Compound & Space group & Case & experiment & Method & Remark & Result \\
\hline
indium nitride (InN) & F$\bar{4}$3m & +3% (111) biaxial strain & - & PET-MAD-S 1.6 (machine-learned potential) & - & wavenumber of the lowest-lying optical phonon at the Brillouin zone centre (negative if imaginary) 422.3 cm⁻¹ \\
zirconium titanium oxide (ZrTiO$_4$) & C2/m & +1.5% (010) biaxial strain, out-of-plane dimension fixed & - & r2SCAN & - & wavenumber of the lowest-lying optical phonon at the Brillouin zone centre (negative if imaginary) 108.8 cm⁻¹ \\
Hf$_5$S$_6$Se$_4$ & Cm & - & - & r2SCAN & - & hole effective mass (harmonic mean over directions) 0.566 m₀ \\
Fe$_3$Sn intermetallic & Pm$\bar{3}$m & - & - & PW91 & without LO-TO splitting & ω$_{max}$(Γ) 250 cm⁻¹ \\
CuTe$_2$Cl & - & two-dimensional crystal, strained +3.6% along both in-plane axes & - & WC & - & electron affinity 4.16 eV \\
Gd$_3$Ni$_6$Al$_2$ intermetallic & Im$\bar{3}$m & - & - & PBE+U & - & total magnetic moment per atom 2.03 μ_B/atom \\
GeSnO$_4$ & Cmmm & - & - & r2SCAN & - & average electron effective mass 0.22 m₀ \\
tantalum carbide (TaC) & P6$_3$mc & - & TaC (Fm-3m): formation enthalpy = -143.6 kJ/mol (298 K) & PBE & doubtful: it includes the strain energy of another functional's geometry & formation energy from the elements -0.10 eV/atom \\
yttrium lutetium chloride (YLuCl$_6$) & - & two-dimensional crystal & - & PBE & - & valence band maximum below the vacuum level 8.33 eV \\
strontium cobalt oxide (Sr$_2$Co$_2$O$_5$) & Cc & - & - & r2SCAN & - & total magnetic moment per atom 0.00 μ_B/atom \\
WMo3Se12 & Pm & - & - & rVV10 & - & formation energy from the elements -0.07 eV/atom \\
MnPS$_3$ & C2/m & +0.5% (001) biaxial strain & - & rev-vdW-DF2 & - & longest S–neighbour distance in the first coordination sphere 2.047 Å; ε$_⊥$ (normal to the (001) plane) -0.202 % \\
ZrCS & C2/m & +2% (001) biaxial strain, out-of-plane dimension fixed & - & AM05 & - & theoretical energy gap 0.00 eV \\
Pb$_2$GeS$_3$ & P$\bar{3}$m1 & +2.4% (0001) biaxial strain, out-of-plane dimension fixed & - & PBEsol & - & avg. NN distance r$_{NN}$ 2.873 Å; d$_{min}$(Ge–first shell) 2.781 Å; longest Ge–neighbour distance in the first coordination sphere 2.781 Å \\
Ag$_2$CuAl intermetallic & P4/mmm & - & - & PBE+D3(BJ) & doubtful: it includes the strain energy of another functional's geometry & formation energy from the elements -0.04 eV/atom \\
anatase TiO2 & I41/amd & -1% biaxial strain in the (100) plane & unstrained TiO2 (I41/amd): volume = 11.36 Å³/atom (diffraction) & GFN1-xTB (tight binding) & - & volume 10.1 Å³/atom \\
1T-NbSe$_2$ & - & - & - & rVV10 & - & formation energy from the elements -0.78 eV/atom \\
ZrTi2N3 & P-3m1 & at 7.5 GPa & - & PW91 & - & N(E) within ~0.2 eV of E$_F$ 0.347 states/eV per atom \\
cubic GeTe & Fm$\bar{3}$m & - & GeTe (R3m): formation enthalpy = -0.174 eV/atom & PBEsol & - & formation energy from the elements -0.09 eV/atom \\
Ni$_4$SiGe$_3$ & Cm & -0.8% [100] uniaxial strain & - & PBEsol & - & longest Si–neighbour distance in the first coordination sphere 2.380 Å; average strain perpendicular to the loading direction 0.214 % \\
VAsO$_5$ & P$\bar{1}$ & +3% (001) biaxial strain, out-of-plane dimension fixed & - & vdW-DF2 & doubtful & hole effective mass (harmonic mean over directions) 7.468 m₀ \\
Si3C & P3m1 & at 3 GPa & - & MEAM (force field) & doubtful: it relaxed to a cell whose proportions differ from the given one's by over 8% & volume 14.7 Å³/atom \\
Ca$_4$SbBiO & I4mm & - & - & LDA & without LO-TO splitting & ω$_{max}$(Γ) 362 cm⁻¹ \\
RhNi$_5$Al$_6$ intermetallic & P4/mmm & - & - & MACE-MPA-0 (machine-learned potential) & - & isotropic shear modulus μ (Hill approximation) 77.08 GPa; isotropic Young's modulus in the Voigt–Reuss–Hill (VRH) scheme 201.7 GPa; C$_{11}$ 232.6 GPa; C$_{12}$ 148.5 GPa; C$_{13}$ 145.8 GPa; C$_{33}$ 235.8 GPa \\